DFT results

compound & space group & case & experiment & method & remark & result \\
\hline
ordered In$_{0.5}$Al$_{0.5}$As & P3m1 & - & - & PET-MAD-S 1.6 (machine-learned potential) & - & elastic constant C$_{44}$ 26.07 GPa; Poisson's ratio (Voigt–Reuss–Hill average) 0.283; Vickers hardness predicted by an empirical model 4.766 GPa; longitudinal wave speed c$_L$ in a polycrystal 4.697 km s⁻¹; speed of sound (shear waves, polycrystal) 2.583 km s⁻¹; θ$_D$^el 290.9 K \\
Cu6PbSb & P4/mmm & - & - & MACE-MPA-0 (machine-learned potential) & - & elastic constant C$_{44}$ 20.94 GPa \\
SrGeTi2O6 & P4mm & - & - & MACE-MPA-0 (machine-learned potential) & doubtful: it relaxed to a cell whose proportions differ from the given one's by over 8% & elastic constant C$_{44}$ 30.43 GPa; Poisson's ratio (Voigt–Reuss–Hill average) 0.263; longitudinal wave speed c$_L$ in a polycrystal 5.388 km s⁻¹; speed of sound (shear waves, polycrystal) 3.056 km s⁻¹; θ$_D$^el 418.7 K \\
iron cobalt boride FeCoB$_2$ & I$\bar{4}$m2 & - & - & MACE-MPA-0 (machine-learned potential) & - & elastic constant C$_{44}$ 196.4 GPa \\
AuZn intermetallic & Pm$\bar{3}$m & using the CuZn cell parameters & - & RPBE & - & elastic constant C$_{44}$ 117.0 GPa; Poisson's ratio (Voigt–Reuss–Hill average) 0.412 \\
Pd5NiTe6 & P-3m1 & - & - & PET-OMat-S (machine-learned potential) & - & elastic constant C$_{44}$ 19.45 GPa; Poisson's ratio (Voigt–Reuss–Hill average) 0.391; longitudinal wave speed c$_L$ in a polycrystal 3.678 km s⁻¹; speed of sound (shear waves, polycrystal) 1.556 km s⁻¹; θ$_D$^el 188.5 K \\
ScTaPd$_6$ intermetallic & P4/mmm & - & - & PET-OMat-S (machine-learned potential) & - & elastic constant C$_{44}$ 101.7 GPa \\
Ta4C5 & I4/m & - & - & SevenNet-l3i5 (machine-learned potential) & - & elastic constant C$_{44}$ 129.9 GPa \\
Hg4CdSeTe4 & I-4 & - & - & Stillinger-Weber (force field) & - & elastic constant C$_{44}$ 19.55 GPa; Poisson's ratio (Voigt–Reuss–Hill average) 0.337; longitudinal wave speed c$_L$ in a polycrystal 2.924 km s⁻¹; speed of sound (shear waves, polycrystal) 1.452 km s⁻¹; θ$_D$^el 151.8 K \\
Sc & Fm-3m & - & - & PBEsol & - & elastic constant C$_{44}$ 35.33 GPa \\
In$_2$AlP$_2$As & I$\bar{4}$m2 & using the In$_2$GaP$_2$As cell parameters & - & MACE-MPA-0 (machine-learned potential) & - & elastic constant C$_{44}$ 41.07 GPa; Poisson's ratio (Voigt–Reuss–Hill average) 0.306; longitudinal wave speed c$_L$ in a polycrystal 5.062 km s⁻¹; speed of sound (shear waves, polycrystal) 2.674 km s⁻¹; θ$_D$^el 302.1 K \\
tantalum chromium nitride Ta$_3$Cr$_3$N$_4$ & P4mm & - & - & PET-OMat-S (machine-learned potential) & - & elastic constant C$_{44}$ 90.58 GPa; Poisson's ratio (Voigt–Reuss–Hill average) 0.289; longitudinal wave speed c$_L$ in a polycrystal 6.342 km s⁻¹; speed of sound (shear waves, polycrystal) 3.452 km s⁻¹; θ$_D$^el 519.1 K \\
InGa$_3$N$_3$As & P3m1 & - & - & GFN1-xTB (tight binding) & - & elastic constant C$_{44}$ 25.05 GPa; Poisson's ratio (Voigt–Reuss–Hill average) 0.322; Vickers hardness predicted by an empirical model 4.794 GPa; longitudinal wave speed c$_L$ in a polycrystal 4.646 km s⁻¹; speed of sound (shear waves, polycrystal) 2.383 km s⁻¹; θ$_D$^el 313.0 K \\
Ti3Mo2N5 & R-3m & - & - & PET-OMat-S (machine-learned potential) & - & elastic constant C$_{44}$ 156.9 GPa; Poisson's ratio (Voigt–Reuss–Hill average) 0.331; longitudinal wave speed c$_L$ in a polycrystal 8.028 km s⁻¹; speed of sound (shear waves, polycrystal) 4.035 km s⁻¹; θ$_D$^el 629.9 K \\
copper gallium tin oxide CuGaSn$_2$O$_6$ & R3 & - & - & SevenNet-0 (machine-learned potential) & - & elastic constant C$_{44}$ 35.59 GPa; Poisson's ratio (Voigt–Reuss–Hill average) 0.347; longitudinal wave speed c$_L$ in a polycrystal 5.637 km s⁻¹; speed of sound (shear waves, polycrystal) 2.731 km s⁻¹; θ$_D$^el 401.1 K \\
RbMgBi intermetallic & P4/nmm & using the KMgBi cell parameters & - & PET-OMAD-S (machine-learned potential) & - & elastic constant C$_{44}$ 7.54 GPa; Poisson's ratio (Voigt–Reuss–Hill average) 0.298; longitudinal wave speed c$_L$ in a polycrystal 2.786 km s⁻¹; speed of sound (shear waves, polycrystal) 1.495 km s⁻¹; θ$_D$^el 155.1 K \\
Mg$_3$O$_2$Te & P$\bar{3}$m1 & - & - & SevenNet-0 (machine-learned potential) & doubtful: it relaxed to a cell whose proportions differ from the given one's by over 8% & elastic constant C$_{44}$ 24.46 GPa; Poisson's ratio (Voigt–Reuss–Hill average) 0.385; longitudinal wave speed c$_L$ in a polycrystal 5.267 km s⁻¹; speed of sound (shear waves, polycrystal) 2.274 km s⁻¹; θ$_D$^el 311.6 K \\
MnFe2Ni9 & P4/mmm & - & - & MEAM (force field) & - & elastic constant C$_{44}$ 103.9 GPa; Poisson's ratio (Voigt–Reuss–Hill average) 0.296; longitudinal wave speed c$_L$ in a polycrystal 5.894 km s⁻¹; speed of sound (shear waves, polycrystal) 3.171 km s⁻¹; θ$_D$^el 470.3 K \\
CsScF₄ & I-4m2 & - & - & SevenNet-l3i5 (machine-learned potential) & - & elastic constant C$_{44}$ 4.81 GPa; Poisson's ratio (Voigt–Reuss–Hill average) 0.301; longitudinal wave speed c$_L$ in a polycrystal 2.586 km s⁻¹; speed of sound (shear waves, polycrystal) 1.379 km s⁻¹; θ$_D$^el 162.7 K \\
tantalum zirconium carbide TaZrC$_2$ & P4/mmm & - & - & MACE-MPA-0 (machine-learned potential) & - & elastic constant C$_{44}$ 204.7 GPa; Poisson's ratio (Voigt–Reuss–Hill average) 0.228; longitudinal wave speed c$_L$ in a polycrystal 7.795 km s⁻¹; speed of sound (shear waves, polycrystal) 4.628 km s⁻¹; θ$_D$^el 665.5 K \\
ordered Si$_{0.5}$Sn$_{0.5}$ & P3m1 & - & - & PBEsol & - & elastic constant C$_{44}$ 28.88 GPa; Poisson's ratio (Voigt–Reuss–Hill average) 0.255; Vickers hardness predicted by an empirical model 5.427 GPa; longitudinal wave speed c$_L$ in a polycrystal 4.911 km s⁻¹; speed of sound (shear waves, polycrystal) 2.816 km s⁻¹; θ$_D$^el 310.9 K \\
alpha-Zr & P6$_3$/mmc & - & C44 = 32 GPa (single crystal, ultrasonic), Poisson's ratio = 0.33 (hcp, polycrystal, 97.6% purity, textured), longitudinal speed of sound = 4.77 km/s (ultrasonic), transverse speed of sound = 2.3 km/s, Debye temperature = 290 K (hexagonal) & EAM (force field) & - & elastic constant C$_{44}$ 30.61 GPa; Poisson's ratio (Voigt–Reuss–Hill average) 0.356; longitudinal wave speed c$_L$ in a polycrystal 4.599 km s⁻¹; speed of sound (shear waves, polycrystal) 2.172 km s⁻¹; θ$_D$^el 255.2 K \\
ordered PbS$_{0.2}$Te$_{0.8}$ & I4/mmm & - & - & GFN1-xTB (tight binding) & - & elastic constant C$_{44}$ 13.46 GPa; Poisson's ratio (Voigt–Reuss–Hill average) 0.296; longitudinal wave speed c$_L$ in a polycrystal 4.077 km s⁻¹; speed of sound (shear waves, polycrystal) 2.193 km s⁻¹; θ$_D$^el 237.9 K \\
InGaSeTe & R3m & - & - & LDA & - & elastic constant C$_{44}$ 8.38 GPa \\
MoSSe & P3m1 & - & - & rev-vdW-DF2 & - & elastic constant C$_{44}$ 14.66 GPa \\
ordered Ta$_{0.5}$Nb$_{0.5}$C & P$\bar{6}$ & - & - & PET-MAD-S 1.6 (machine-learned potential) & - & elastic constant C$_{44}$ 151.7 GPa; Poisson's ratio (Voigt–Reuss–Hill average) 0.270; longitudinal wave speed c$_L$ in a polycrystal 6.705 km s⁻¹; speed of sound (shear waves, polycrystal) 3.761 km s⁻¹; θ$_D$^el 541.1 K \\
ordered PbS$_{0.5}$Se$_{0.5}$ & R$\bar{3}$m & - & - & SevenNet-0 (machine-learned potential) & - & elastic constant C$_{44}$ 33.54 GPa; Poisson's ratio (Voigt–Reuss–Hill average) 0.300; longitudinal wave speed c$_L$ in a polycrystal 3.107 km s⁻¹; speed of sound (shear waves, polycrystal) 1.660 km s⁻¹; θ$_D$^el 180.6 K \\
MoCo$_9$ intermetallic & P$\bar{6}$m2 & - & - & PET-OMat-S (machine-learned potential) & - & elastic constant C$_{44}$ 80.70 GPa; Poisson's ratio (Voigt–Reuss–Hill average) 0.311; longitudinal wave speed c$_L$ in a polycrystal 5.684 km s⁻¹; speed of sound (shear waves, polycrystal) 2.975 km s⁻¹; θ$_D$^el 440.5 K \\
MnRu$_3$B$_2$C$_2$ & P$\bar{6}$m2 & - & - & SevenNet-l3i5 (machine-learned potential) & - & elastic constant C$_{44}$ 36.04 GPa \\
La$_2$GeBr$_2$ & R$\bar{3}$m & - & - & MACE-MPA-0+D3(BJ) (machine-learned potential) & - & elastic constant C$_{44}$ 4.11 GPa; Poisson's ratio (Voigt–Reuss–Hill average) 0.303 \\
sodium copper magnesium telluride NaCuMgTe$_2$ & P$\bar{4}$m2 & - & - & PBEsol & - & elastic constant C$_{44}$ -0.28 GPa \\
Au2ZnSnTe4 & I-42m & - & - & MACE-MPA-0 (machine-learned potential) & - & elastic constant C$_{44}$ 12.92 GPa \\